Ge3BrI5 in P3m1, In_Ge center (site 2 of 3), 8.33% In doping by DFT (LDA) (remark: doubtful: the moment doesn't fit the electron count, so bands are partly filled on this k-mesh) => total spin magnetic moment of the cell 0.555 Bohr magnetons, maximum local spin moment 0.202 Bohr magnetons
CSi7 in Amm2, neutral Vac_C center, supercell size: 32 atoms by GFN1-xTB (tight binding) => electronic density of states near the Fermi level (within about 0.4 eV) 0.309 states/eV per atom
2H-GaSb(10-10), film 3.7 angstroms in thickness by PBE+D3(BJ) => calculated E_gap 1.3 eV [measured: GaSb (P63mc): band gap = 0.84 eV (nanostructure, monochromated valence EELS onset)]
Ti2CN(10-10) in R-3m, film 5.2 angstroms in thickness by DFT (PBEsol) => mean nearest-neighbour distance 1.944 Å, film thickness measured between the outermost atomic centers 4.167 Å, shortest interatomic distance 1.915 Å